| formula | space group | case | method | remark | result | lab value |
|---|---|---|---|---|---|---|
| Cu8O2SeS | F-43m | -2% isotropic strain within the (001) plane | rev-vdW-DF2 | - | hole mass (harmonic mean over directions) 0.369 m_e | - |
| indium bismuthide | P4/nmm | uniaxial strain ε = +2.4% along [001] | PBE | without LO-TO splitting | highest zone-center phonon 117 cm-1 | - |
| YSb3Te6 | - | sheet | BLYP | doubtful | ionization potential 5.00 eV | - |
| InAl2Sb3 | P3m1 | uniaxial strain ε = +1% along [0001] | PBE+D3 | - | volume 32.0 Å³/atom | - |
| Ba3ZrSn2O9 | P4/mmm | uniaxial strain ε = +0.5% along [001] | rigid-ion Morse (force field) | - | volume 14.3 Å³/atom | - |
| LiInSe2 | P-4m2 | - | MACE-MPA-0+D3(BJ) (machine-learned potential) | - | elastic constant C44 21.74 GPa; Poisson's ratio (Hill average) 0.330; longitudinal speed of sound in a polycrystal 3.538 km/s; transverse speed of sound in a polycrystal 1.783 km/s; elastic Debye temperature 202.4 K | LiInSe2 (Pna21): Debye temperature = 265 K (calorimetric, adiabatic microcalorimetry from 2 K) |
| ordered Al0.25In0.75P | P-43m | uniaxial strain ε = +1% along [110] | PBEsol | without LO-TO splitting | highest zone-center phonon 394 cm-1 | - |
| Bi3Sb3Se2STe6 | - | sheet, +4.5% uniaxial strain in its plane, at right angles to a shortest lattice vector | PBE | - | calculated smallest direct gap 0.911 eV | - |
| γ-Si3N4 | Fd-3m | - | rSCAN | doubtful: it includes the strain energy of another functional's geometry | energy relative to the P31c structure 160.2 meV/atom | - |
| TaVS5 | C2/m | - | PET-MAD-S 1.6 (machine-learned potential) | - | volume 27.6 Å³/atom | - |
| In6P5As | C222 | -1.6% biaxial strain in the (001) plane | LDA | doubtful: the gap is so narrow that the bands may be crossed or inverted | calculated smallest direct gap 0.093 eV | - |
| MgTi2O4 | Fd-3m | - | PBE | doubtful | magnetic moment 0.10 μB/atom | - |
| CaCu5-type lanthanum pentanickel | P6/mmm | +1.5% isotropic strain within the (11-20) plane | PBEsol | - | lattice constant a 4.953 Å; lattice constant c 3.977 Å; density 8.626 g/cm³; mean distance to the nearest neighbour 2.500 Å; shortest distance from Ni to its first shell of neighbours 2.422 Å; longest distance from Ni to its first shell of neighbours 2.476 Å | unstrained LaNi5 (CaCu5 type, P6/mmm): a = 5.017, c = 3.977 Å (298 K); unstrained LaNi5 (P6/mmm): density = 8.3 g/cm³ |
| HfZrNbN3 | P3m1 | +1.5% uniaxial strain along [0001] | r2SCAN | - | density of states within about 0.2 eV of the Fermi level 0.334 states/eV per atom | - |
| VTiGe2Si2 | F222 | - | PBEsol | - | volume 14.0 Å³/atom | - |
| Ni3Cu2SnO8 | P63mc | - | PBE+U | - | lattice constant a 5.945 Å; lattice constant c 9.957 Å | - |